| Formula | Space group | System | measured | Method | Electron affinity (EA) [eV] |
|---|---|---|---|---|---|
| cubic diamond (carbon) | - | (110) facet, 8.8-Å-thick slab passivated with hydrogen | - | vdW-DF2 | 0.84 |
| chalcopyrite cadmium tin arsenide | - | (110) facet, 4.3 Å thin film | CdSnAs2 (I-42d): electron affinity = 4.9 eV | HSE06+D3(BJ) | 3.97 |
| HgSO4 | Pmn21 | (100) surface, 9.8 Å film | - | DFT (PBE) | 6.06 |
| α-aluminum oxide | - | (0001) facet, 10.8 Å thin film | Al2O3 (phase not stated): electron affinity = 1.35 eV | HSE06@PBE | 1.37 |
| HfSnO4 | - | film with its surfaces parallel to the (010) planes, t_film ≈ 7 Å, surface ∥ parent {100}_tet, S replacing the outermost O | - | DFT (PBEsol) | 5.41 |
| Ruddlesden-Popper Ba2PbO4 | I4/mmm | (001) surface, 20.1 Å film | - | DFT (PBEsol) | 2.85 |
| α-germanium monoselenide | - | atomically thin sheet, 3-layer | GeSe (Pnma): electron affinity = 4.27 eV (ionisation energy less the band gap) | rev-vdW-DF2 | 3.84 |
| monoclinic InScO3 | No. 12 | (100) facet, 11.5 Å thin film | - | DFT (LDA) | 4.35 |
| orthorhombic ZnCl2 (zinc dichloride) | No. 33 | (100) facet, 6.4 Å thin film | - | HSE06@PBE | 2.59 |
| marcasite-type ruthenium ditelluride | - | (010) facet, 6.4 Å thin film | - | HSE06@PBE | 4.75 |
| brucite MgH2O2 | No. 164 | atomically thin sheet, 2-layer | - | HSE06@PBE | 0.87 |
| trigonal MgAl2H8 (magnesium aluminum hydride) | No. 164 | atomically thin sheet, 2-layer | - | DFT (r2SCAN) | 2.86 |
| orthorhombic La4N2Se3 | No. 58 | (100) facet, 7.2 Å thin film | - | DFT (PBEsol) | 3.64 |
| orthorhombic ordered Sn0.5Ge0.5N | No. 46 | (010) facet, 7.8 Å thin film | - | DFT (PBE) | 3.50 |
| tetragonal GeSi5 | No. 119 | (100) facet, 7.8-Å-thick slab passivated with hydrogen | - | HSE06@PBE | 3.19 |
| karrooite (magnesium dititanate) | No. 63 | (001) facet, 15.0 Å thin film | - | DFT (PBEsol) | 3.86 |